First-principles data

* Mo3VS7Se [Cm], at 6 GPa: optB88-vdW theoretical electronic band gap 0.00 eV
* InGa2AlSe6 [Cm]: DFT (PBE) theoretical electronic band gap 0.71 eV
* LaLuO3 [No. 167], P = 4 GPa: HSE06@PBE theoretical electronic band gap 6.33 eV; vs measured: LaLuO3 (Pnma): optical gap = 5.6 eV (at an unstated temperature, on a single crystal)
* SnGeO4 [Cmmm], -3% uniaxial strain along [001]: HSEsol theoretical electronic band gap 2.98 eV
* Ca2SnPBr3 [No. 123], +1.5% strain applied along the [100] axis: DFT (PBEsol) theoretical electronic band gap 0.00 eV
* hexagonal CdTe: PBE0@PBE (remark: doubtful: differences from other cells or methods may come from unequal k-meshes, smearings or other settings) theoretical electronic band gap 1.99 eV; vs measured: CdTe (P63mc): band gap = 1.47 eV (film, UV-Vis absorption)
* CdI2-type MgI2, (0001) biaxial strain, ε = +2%: DFT (LDA) theoretical electronic band gap 3.10 eV
* InGe [Pm-3m]: SCAN theoretical electronic band gap 0.00 eV
* CsTlTiH6 [P3m1]: hybrid DFT (HSE06) theoretical electronic band gap 2.42 eV
* Ga2SeS [No. 187]: HSE06@PBE theoretical electronic band gap 1.76 eV
* GeSiO4 [No. 113]: HSE06@PBE theoretical electronic band gap 4.96 eV
* TaNbP2 [No. 44], +2.25% uniaxial deformation along [010], cell otherwise fixed: revPBE theoretical electronic band gap 0.00 eV